PET-MAD-S 1.6+D3(BJ) (machine-learned potential) run on K2ThSnSe3S [Pm, #6] finished: B_0 = 36 GPa
WC run on dilithium oxide [Fm-3m, #225] finished: calculated band-gap energy = 4.91 eV; vs observed: band gap 8.0 eV
r2SCAN run on Y3Ag2 [Cmmm] finished: average DOS within approximately ±0.2 eV of the Fermi level = 0.859 states/eV per atom, Drude ħω_p (rms average over x, y and z) = 2.636 eV, directionally averaged resistivity–mean free path product = 22.54 10⁻¹⁶ Ω m²
PBEsol+DMFT run on Fe4PdPt3 [C222, #21] finished: largest local d moment surviving at long times in the paramagnet = 2.729 μB, maximum instantaneous local moment of a d shell = 2.908 μB
AM05+SOC run on IrIn2 [Fm-3m, #225] (remark: without LO-TO splitting) finished: highest phonon wavenumber at q = 0 (without LO–TO splitting) = 150 cm⁻¹
vdW-DF-C09 run on NiPt2Zn [P4/mmm, #123], at the lattice parameters of NiCu2Zn finished: average DOS within approximately ±0.2 eV of the Fermi level = 0.929 states/eV per atom, maximum atom-resolved spin moment = 0.000 μB
r2SCAN run on Ca2TaO4 [I4/mmm, #139], 2 GPa finished: average DOS within approximately ±0.2 eV of the Fermi level = 0.344 states/eV per atom
EAM (force field) run on Fe2CoPt6Ni3 [C2/m] finished: modulus of rigidity (Hill average) = 56.93 GPa, isotropic Young's modulus in the Voigt–Reuss–Hill (VRH) scheme = 157.0 GPa, highest Gamma-point phonon wavenumber of the calculated cell = 242.4 cm⁻¹, alloy formation enthalpy from the P4/mmm parent compounds FePt2Ni and CoPt2Ni = -2.640 meV atom⁻¹, Hill-averaged Poisson ratio = 0.379, aggregate compressional wave velocity V_P = 4.206 km/s